First-principles data

rev-vdW-DF2 run on Sn2AsBr (space group No. 38), +1.5% uniaxial strain along [100] finished: unit cell dimension a = 4.319 Å, b-axis length = 4.311 Å, unit cell dimension c = 12.00 Å, volumetric mass density = 5.831 g/cm^3, mean nearest-neighbour (NN) spacing = 2.850 Å, minimum first-shell coordination distance d_min of As = 2.637 Å
PBEsol run on intermetallic Fe2Ni (space group No. 12), -1% biaxial strain in the (001) plane finished: total magnetic moment per atom = 1.75 Bohr magnetons per atom
PBEsol run on zirconium tantalum silicide ZrTa3Si4 (space group No. 25), at 6 GPa finished: atomic volume = 15.4 Å^3/atom
GLLB-SC run on CdZnSSe (space group P3m1), -1.5% biaxial strain in the (11-20) plane finished: calculated Eg (direct) = 1.821 eV; vs expt.: Cd0.5Zn0.5S0.5Se0.5 (wurtzite, P63mc): band gap 2.45 eV (film, 300 K, optical transmission)
PET-OMAD-S+D3(BJ) (machine-learned potential) run on HgMg2SeTe2 (space group No. 156), +2.4% biaxial strain in the (0001) plane, other dimensions held finished: lowest zone-center optical phonon frequency (negative if imaginary) = 23.36 cm-1
PET-OMat-S (machine-learned potential) run on indium scandium aluminum nitride In4ScAlN6 (space group No. 156), at 10 GPa (remark: without LO-TO splitting) finished: top zone-centre optical mode = 771 cm-1
PBEsol run on ordered Ga0.8Al0.2P0.2As0.8 (space group No. 8), +2.25% biaxial strain in the (001) plane finished: longest Al–neighbour distance in the first coordination sphere = 2.480 Å, relative change in the (001) interplanar spacing = -1.636 %
r2SCAN run on lanthanum lutetium sulfide LaLuS3 (space group No. 12) (remark: doubtful) finished: CBM effective mass = 0.68 m₀
MACE-MPA-0 (machine-learned potential) run on ordered Mg0.2Hg0.8S (space group No. 160) finished: lowest zone-center optical phonon frequency (negative if imaginary) = 20.82 cm-1
PBE0 run on ordered In0.8Al0.2P0.4Sb0.6 (space group No. 44), -1% biaxial strain in the (001) plane finished: calculated VBM–CBM gap = 1.20 eV
PBE run on Ru5Cu2Al3 (space group P2/m) finished: DOS near EF (about ±0.2 eV) = 1.048 states/eV per atom
rev-vdW-DF2 run on AsSI (arsenic sulfoiodide) (space group No. 62), -1% biaxial strain in the (001) plane finished: atomic volume = 26.7 Å^3/atom
PET-OMAD-S+D3(BJ) (machine-learned potential) run on Cd2AsCl (space group P3m1) finished: E_f = -0.26 eV atom⁻¹
mBJ run on Ge11Si (space group No. 8), +0.5% biaxial strain in the (010) plane finished: calculated Eg (direct) = 0.846 eV
PET-OMat-S (machine-learned potential) run on potassium europium gold arsenide KEuAu2As2 (space group No. 164) finished: E_f = -0.69 eV atom⁻¹
PBE run on titanium molybdenum hydride TiMoH (space group No. 8), -0.8% biaxial strain in the (100) plane finished: DOS near EF (about ±0.2 eV) = 0.745 states/eV per atom, mean carrier speed at the Fermi energy = 3.434 10⁵ m/s, elastic strain energy = 1.565 meV per atom, average in-plane stress (tensile positive) = -2.184 GPa
PBE+D3(BJ) run on ordered ReS1.5Te0.5 (space group No. 156) finished: DOS near EF (about ±0.2 eV) = 0.704 states/eV per atom, spin polarization around the Fermi energy = 17.72 %, highest spin magnetic moment among all atomic sites = 0.435 μB
PBEsol run on YAu2Tl (space group Fm-3m) (remark: without LO-TO splitting) finished: top zone-centre optical mode = 132 cm-1
PBEsol run on ordered In0.25Al0.75Sb0.5As0.5 (space group No. 38) finished: B0 = 58 GPa
rev-vdW-DF2 run on HgCl (space group Pm-3m) finished: atomic volume = 23.3 Å^3/atom; vs expt.: HgCl (I4/mmm): volume 27.35 Å³/atom (diffraction)
GW (G0W0 from LDA) run on Li3As (lithium arsenide) (space group No. 225) finished: calculated VBM–CBM gap = 1.86 eV
PBE0@PBE run on ordered MoSSe0.5Te0.5 (space group No. 156), -2% uniaxial strain along [0001] finished: calculated Eg (direct) = 1.766 eV
PBE0@PBE run on zinc blende silicon carbide, at 5 GPa finished: calculated Eg (direct) = 6.429 eV; vs expt.: SiC (cubic, F-43m) at ambient pressure: smallest direct gap 6.0 eV (300 K)
EAM (force field) run on intermetallic W3Re (space group No. 223), -3% biaxial strain in the (001) plane finished: atomic volume = 15.0 Å^3/atom
PBE run on ordered ZnSn0.5Si0.25Ge0.25N2 (space group No. 1), -3% biaxial strain in the (001) plane finished: CBM effective mass = 0.16 m₀
SevenNet-0+D3(BJ) (machine-learned potential) run on ordered CuIn0.5Al0.5O2 (space group No. 164) finished: lowest zone-center optical phonon frequency (negative if imaginary) = 36.48 cm-1
SCAN run on Pb2SeSO6 (space group No. 6) finished: calculated Eg (direct) = 3.385 eV
PBE run on cubic antiperovskite Ca3SnO, +2.25% uniaxial strain along [001] (remark: without LO-TO splitting) finished: top zone-centre optical mode = 286 cm-1
PBE+D2 run on zinc blende molybdenum mononitride (remark: doubtful: it includes the strain energy of another functional's geometry) finished: energy relative to the P63/mmc phase = 297.5 meV per atom
PBE+D3(BJ) run on GeSSe (space group No. 156) finished: E_f = -0.24 eV atom⁻¹
GFN1-xTB (tight binding) run on Si3GeSn2 (space group No. 44), +1.6% uniaxial strain along [001], other dimensions held finished: elastic strain energy = 2.091 meV per atom, uniaxial stress σ (positive in tension) = 1.496 GPa
PBE run on tantalum titanium carbide TaTiC2 (space group No. 123) finished: atomic volume = 10.7 Å^3/atom